Computed values

* orthorhombic Ge2N2O(010) slab in Cmc2_1, No. 36, 8.8 Å film: HSE06@PBE VBM depth below vacuum 7.5 eV
* monoclinic Al3PAs2 in Cm, No. 8, neutral vacant As site (site 3 of 4), 36-atom cell: PBE average outward breathing displacement of the defect's nearest neighbours -0.261 Å, maximum atomic displacement in the host lattice 0.505 Å
* monoclinic ordered WSe1.25Te0.75 in Pm, No. 6, vanadium-on-W substitution (site 2 of 4), 1 in 8: PBE (remark: doubtful: it includes the strain energy of another functional's geometry) substitution energy -0.5 eV
* monoclinic LiGaSiO4 in C2/m, No. 12, neutral vacant Li site, 28-atom cell, from the pure elements: MACE-MPA-0 (machine-learned potential) formation enthalpy 4.1 eV
* 3C-SiC in F-43m, (110) surface, 9.2 Å film, hydrogen-capped: r2SCAN VBM depth below vacuum 5.3 eV
* hexagonal PtSn(10-10) slab, 7.1 Å film: PBEsol surface formation energy 1.1 J/m^2
* B2 potassium chloride(110) slab in Pm-3m, No. 221, 10.9 Å film: PBEsol electron affinity (EA) 1.4 eV [experiment: KCl (Fm-3m): electron affinity = 0.6 eV (published photoelectric threshold minus luminescence-excitation gap)]
* orthorhombic HfTiN(010) slab in Cmmm, No. 65, 3.7 Å film: r2SCAN+rVV10 N(E) within ~0.2 eV of E_F 0.972 states/eV per atom
* trigonal Na6SO5 in P3, No. 143: PBEsol transverse wave speed c_T in a polycrystalline solid 2.400 km/s, θ_D from the mean sound velocity 334.0 K
* monoclinic ordered AlP0.4As0.6 in Cm, No. 8, neutral vacant As site (site 1 of 3), 30-atom cell: PBE theoretical widest gap in the density of states around E_F 0.631 eV, theoretical energy gap between occupied and unoccupied states 0.058 eV
* tetragonal SnSi2(100) slab in I4_1/amd, No. 141, 4.1 Å film, hydrogen-capped: HSEsol theoretical electronic band gap 2.0 eV
* monoclinic Te2Se in C2, No. 5, Bi-on-Se substitution, 1 in 8: MS2 theoretical energy gap between occupied and unoccupied states 0.000 eV
* monoclinic Ti3Al2N5 in C2/m, No. 12: TPSS (remark: doubtful: it includes the strain energy of another functional's geometry) E_f -1.5 eV per atom
* HfZrTiSe6 in R3, sheet, 2 layers: rev-vdW-DF2 energy of cleavage 0.4 J/m^2
* wurtzite indium phosphide: HSE06@PBE theoretical E_g^dir 1.332 eV [experiment: InP (P63mc): band gap = 1.42 eV (nanostructure, 300 K, photoluminescence)]
* cubic Rb2NaCoF6(110) slab in Fm-3m, No. 225, 6.1 Å film: rSCAN (remark: doubtful: it includes the strain energy of another functional's geometry) surface formation energy 0.4 J/m^2
* rhombohedral boron nitride: LDA volume per atom 9 A^3/atom [experiment: BN (F-43m): volume = 5.91 Å³/atom (diffraction)]
* triclinic NaLi3PbO4 in P-1, No. 2: r2SCAN electron effective mass m* 0.40 mₑ
* tetragonal ordered Hf0.5Ti0.5C in P4/mmm, No. 123: LDA N(E) within ~0.4 eV of E_F 0.164 states/eV per atom
* tetragonal BaTiO3 in P4mm: PBE volume per atom 14 A^3/atom [experiment: volume = 12.86 Å³/atom (diffraction)]
* monoclinic NiFe(100) slab in C2/m, No. 12, 12.2 Å film: r2SCAN electron work function 4.9 eV
* CoNiSi4 in P4/mmm, (101) surface, 12.4 Å film: LDA electron work function 5.0 eV
* rocksalt zinc oxide(001) slab, 8.5 Å film: PBEsol electron affinity (EA) 4.4 eV [experiment: ZnO (P63mc): electron affinity = 4.2 eV (approximate)]
* trigonal HfNbSnS6 in P3m1, No. 156, Ti-on-Hf substitution, 1 in 4: r2SCAN+D3(BJ) substitution energy 0.9 eV